At the PET-MAD-S 1.6+D3(BJ) (machine-learned potential) level, CsSnTlCl6 in P312 shows an elastic constant C11 of 17.11 GPa, an elastic constant C12 of 24.38 GPa, an elastic constant C13 of 11.11 GPa, an elastic constant C33 of 10.58 GPa and an elastic constant C44 of 6.79 GPa.
At the r²SCAN level, HfCuZn in #71 shows a volume of 15.6 Å³ per atom.
As measured, Mg3La (Fm-3m) has a volume of 26.29 Å³/atom (diffraction). At the optPBE-vdW level, Mg₃La in #139 shows a volume of 27.4 Å³ per atom.
According to HSE, KCd₂InSe₄ in #121 (remark: doubtful: it relaxed to a cell whose proportions differ from the given one's by over 8%) has a transverse speed of sound in a polycrystal of 1.368 km/s and an elastic Debye temperature of 145.4 K.